r2SCAN gives KNO3 in R3m (+1% biaxial strain in the (10-10) plane) a cell length c of 8.779 Å, a ρ_calc of 2.222 g/cc, a ⟨d_NN⟩ of 1.565 Å, a min. O–1NN distance of 1.260 Å, a longest O bond length in the first coordination shell of 1.262 Å and a strain along the (101̄0) plane normal of -0.756 %. In the lab, unstrained KNO3 (R3m) shows a = 5.487, c = 9.156 Å (diffraction). In the lab, unstrained KNO3 (niter, orthorhombic, Pnma) shows a density of 2.1 g/cm³.